According to LDA, KFe$_2$As$_2$ (I4/mmm) (remark: doubtful: it includes the strain energy of another functional's geometry) has an energy of formation of -0.26 eV/atom.

Measurements on SiS2 (I-42d) find a volume of 21.34 Å³/atom (diffraction). At the PBE level, HP3-SiS$_2$ shows a volume of 23.1 Å³/atom.